Ba2P2Se6 (P21/c): theory against experiment

Volume
- calculated, MACE-MPA-0 (machine-learned potential): 30.57 Å³/atom
- calculated, r2SCAN+rVV10: 28.64 Å³/atom
- calculated, MACE-MPA-0+D3(BJ) (machine-learned potential): 28.68 Å³/atom
- calculated, DFT (PBEsol): 27.8 Å³/atom
- calculated, DFT (r2SCAN): 29.62 Å³/atom
- calculated, PET-OMat-S (machine-learned potential): 30.39 Å³/atom
- calculated, DFT (PBE): 30.17 Å³/atom
- measured: 28.68 Å³/atom (diffraction)